Calculated properties

compound, space group, case, theory, remark, cell volume per atom [Å³/atom], experimental value
ordered AlP0.5As0.5, R3m, +0.5% biaxial strain in the (0001) plane, r2SCAN+D3(BJ), -, 21.6, -
CdCoO2, R-3m, -, PBEsol, -, 10.9, -
BiVAs2Cl2, P-6m2, -, PBE+D3(BJ), -, 21.1, -
TiSi2, Fm-3m, -, PBEsol, -, 16.9, TiSi2 (Fddd): volume = 14.14 Å³/atom (diffraction)
TlMnTiF7, Cmcm, -, PBE+U, -, 14.7, -
rhombohedral Al4C3, R-3m, +3% uniaxial strain along [0001], PBEsol, -, 11.8, unstrained Al4C3 (R-3m): volume = 11.42 Å³/atom (diffraction)
Sr2ZnN2, I4/mmm, +2% biaxial strain in the (001) plane, PBE, -, 20.0, unstrained Sr2ZnN2 (I4/mmm): volume = 19.24 Å³/atom (diffraction)
SbGa2AlN4, P-42m, -, PBE+rVV10L, -, 13.1, -
InAu2N, P4/mmm, -, SevenNet-l3i5 (machine-learned potential), doubtful: it relaxed to a cell whose proportions differ from the given one's by over 8%, 21.1, -
Hf4AgCu, C2/m, -1% uniaxial strain along [001], MACE-MPA-0 (machine-learned potential), -, 19.6, -
hcp Fe, P63/mmc, -, PBEsol, -, 9.8, "Fe (Im-3m): volume = 11.64 Å³/atom (10 K, diffraction)"
Nb2Se5, I4/mmm, at 2 GPa, CHGNet 0.3.0 (machine-learned potential), -, 39.9, -
LiCo2O4, P2/m, +1.5% uniaxial strain along [010], SevenNet-0 (machine-learned potential), -, 9.6, -
Ta3Nb2C5, C2/m, -, SevenNet-0 (machine-learned potential), -, 11.3, -
CuO, Fm-3m, at 4 GPa, r2SCAN, -, 9.0, CuO (C2/c) at ambient pressure: volume = 10.11 Å³/atom (diffraction)
Ta2Si3C5, R3m, -, r2SCAN, -, 12.3, -
Li2TaVSe6, R3, -, PBE, -, 21.7, -
B2NP, R3m, +0.8% uniaxial strain along [0001], PET-MAD-S 1.6 (machine-learned potential), -, 8.9, -
CrIr3, Pm-3m, -, PBEsol, -, 13.5, -
Pb3Sn, C2/m, -, WC, -, 29.6, -
SiO2, P6422, -, rigid-ion Morse (force field), -, 13.8, volume = 13.23 Å³/atom (diffraction)
Al2PSb, P3m1, at 3 GPa, LDA, -, 23.2, -
Li16Sb2N8O, R-3, -, PBEsol, -, 10.0, -
2H-PbI2, -, -, SevenNet-l3i5+D3(BJ) (machine-learned potential), -, 42.0, volume = 41.79 Å³/atom (diffraction)